DFT results

At the evGW0@r²SCAN level, a neutral Al-on-Cr antisite (site 2 of 2) in ScCr2AlS6 (R3) (30-atom cell) shows a theoretical width of the largest electronic gap close to E_F of 2.509 eV and a theoretical HOMO-LUMO gap of 2.509 eV. Experimentally, SrZnO2 (Pnma) has a band gap of 3.95 eV (nanostructure, optical absorption edge). According to hybrid DFT (HSE06), a neutral O monovacancy (VO) in strontium zinc oxide (P3₁21) (36-atom simulation cell) has a theoretical width of the largest electronic gap close to E_F of 2.798 eV and a theoretical HOMO-LUMO gap of 2.798 eV. According to hybrid DFT (HSE06), neutral Sb on the As site (SbAs) (site 4 of 4) in Ga₆PAs₄Sb (Pm) (24-atom simulation cell) has a theoretical width of the largest electronic gap close to E_F of 0.785 eV and a theoretical HOMO-LUMO gap of 0.785 eV. According to hybrid DFT (HSE06), a neutral F self-interstitial (Fᵢ) in sodium hexafluorogallate (R3̄) (30-atom simulation cell) has a theoretical width of the largest electronic gap close to E_F of 4.869 eV, a theoretical HOMO-LUMO gap of 3.438 eV, a net magnetic moment of the simulation cell (spin only) of 1 Bohr magnetons and a highest spin magnetic moment among all atomic sites of 0.660 Bohr magnetons. At the rVV10 level, Ru substituting for Bi (site 2 of 2) in SrBi2O4 (C2/m) (1 in 8) (remark: doubtful) shows a theoretical width of the largest electronic gap close to E_F of 0.787 eV. At the hybrid DFT (HSE06) level, a Pb-on-Ti substitution (PbTi) in TiCaF₅ (C2/c) (x_Pb = 25%) shows a theoretical width of the largest electronic gap close to E_F of 1.963 eV, a theoretical HOMO-LUMO gap of 0.047 eV, a net magnetic moment of the simulation cell (spin only) of 2 Bohr magnetons and a highest spin magnetic moment among all atomic sites of 0.755 Bohr magnetons. At the hybrid DFT (HSE06) level, an Au-on-Cd substitution (AuCd) (site 1 of 2) in ordered Cd₀.₇₅Hg₀.₂₅S₀.₅Te₀.₅ (Amm2) (1 in every 12 substituted) (remark: doubtful: the run may have ended in a false, metastable or unconverged electronic or spin state) shows a theoretical width of the largest electronic gap close to E_F of 0.469 eV. At the hybrid DFT (HSE06) level, a Sr-on-Rb substitution (SrRb) (site 3 of 3) in ordered Rb₁.₅K₀.₅ZnGe (Pm) (1 in every 12 substituted) (remark: doubtful) shows a theoretical width of the largest electronic gap close to E_F of 0.425 eV and a net magnetic moment of the simulation cell (spin only) of 1 Bohr magnetons. According to MGGAC, Al₄N₃P (Pm) has a theoretical width of the largest electronic gap close to E_F of 1.559 eV and a theoretical HOMO-LUMO gap of 1.559 eV. At the GW (G₀W₀@HSE06) level, calcium pyrotantalate (Fd3̄m) shows a theoretical width of the largest electronic gap close to E_F of 4.553 eV and a theoretical HOMO-LUMO gap of 4.553 eV. As measured, Cu3Nb2O8 (P-1) has a band gap of 2.5 eV (film, 145 nm, 295 K, UV-vis absorption edge). At the PBEsol0 level, Ca substituting for Cu (site 1 of 2) in Cu3Nb2O8 (P-1) (1 in 6) (remark: not the ground state; doubtful) shows a theoretical width of the largest electronic gap close to E_F of 3.612 eV. At the hybrid DFT (HSE06) level, PbCaBa (Pnma) shows a theoretical width of the largest electronic gap close to E_F of 0.736 eV and a theoretical HOMO-LUMO gap of 0.736 eV. At the HSE06+D3(BJ) level, S substituting for Te (site 6 of 6) in BiIn2SbTe6 (Cm) (1 in 18) shows a theoretical width of the largest electronic gap close to E_F of 0.411 eV and a theoretical HOMO-LUMO gap of 0.411 eV. At the HISS level, a neutral Sn vacancy (site 1 of 3) in CdSn3Zn2O6 (Pm) (24-atom cell) shows a theoretical width of the largest electronic gap close to E_F of 1.562 eV and a theoretical HOMO-LUMO gap of 1.562 eV. At the hybrid DFT (HSE06) level, a S-on-O substitution (SO) (site 4 of 7) in TaY₃O₇ (P1̄) (1 in every 28 substituted) shows a theoretical width of the largest electronic gap close to E_F of 4.483 eV and a theoretical HOMO-LUMO gap of 4.483 eV. At the HSEsol level, a neutral Al monovacancy (VAl) (next to 4 As) in Al₃As₂Sb (P6₃mc) (48-atom simulation cell) (remark: doubtful: the moment doesn't fit the electron count, so bands are partly filled on this k-mesh) shows a theoretical width of the largest electronic gap close to E_F of 0.622 eV, a theoretical HOMO-LUMO gap of 0.000 eV, a net magnetic moment of the simulation cell (spin only) of 2 Bohr magnetons and a highest spin magnetic moment among all atomic sites of 0.248 Bohr magnetons. At the HISS+SOC level, ordered Cd₀.₅Zn₀.₅Se₀.₅Te₀.₅ (I2₁2₁2₁) shows a theoretical width of the largest electronic gap close to E_F of 1.697 eV and a theoretical HOMO-LUMO gap of 1.697 eV. When undoped CdSe (α, P63mc) is measured, the band gap is 1.74 eV (298 K). According to hybrid DFT (HSE06), a Zn-on-Cd substitution (ZnCd) in cadmoselite (cadmium selenide) (x_Zn = 4.17%) has a theoretical width of the largest electronic gap close to E_F of 1.554 eV and a theoretical HOMO-LUMO gap of 1.554 eV. When AgAlSe2 (I-42d) is measured, the band gap is 2.7 eV (powder, diffuse reflectance). At the hybrid DFT (HSE06) level, chalcopyrite AgAlSe2 (I-42d) shows a theoretical width of the largest electronic gap close to E_F of 2.300 eV and a theoretical HOMO-LUMO gap of 2.300 eV. At the r²SCAN+D4 level, CsLi2BaBr5 (P4/mmm) shows a theoretical width of the largest electronic gap close to E_F of 4.814 eV and a theoretical HOMO-LUMO gap of 4.814 eV. At the r²SCAN+SOC level, neutral Hg on the Zn site (HgZn) in ordered Cd₀.₅Hg₀.₂₅Zn₀.₂₅S (Pmm2) (32-atom simulation cell) shows a theoretical width of the largest electronic gap close to E_F of 1.037 eV and a theoretical HOMO-LUMO gap of 1.037 eV. According to revM06, neutral Cu in an interstitial position (Cuᵢ) in RuCaO₄ (I4₁) (24-atom simulation cell) has a theoretical width of the largest electronic gap close to E_F of 3.219 eV, a theoretical HOMO-LUMO gap of 3.219 eV, a net magnetic moment of the simulation cell (spin only) of 1 Bohr magnetons and a highest spin magnetic moment among all atomic sites of 1.345 Bohr magnetons. According to DD-r²SCANH, In4Al2P5Sb (P1) has a theoretical width of the largest electronic gap close to E_F of 1.525 eV and a theoretical HOMO-LUMO gap of 1.525 eV. At the DFT (r2SCAN) level, a neutral H monovacancy (VH) (site 3 of 4) in ZnN₂H₄Te (P2₁) (32-atom simulation cell) (remark: doubtful) shows a theoretical width of the largest electronic gap close to E_F of 1.373 eV.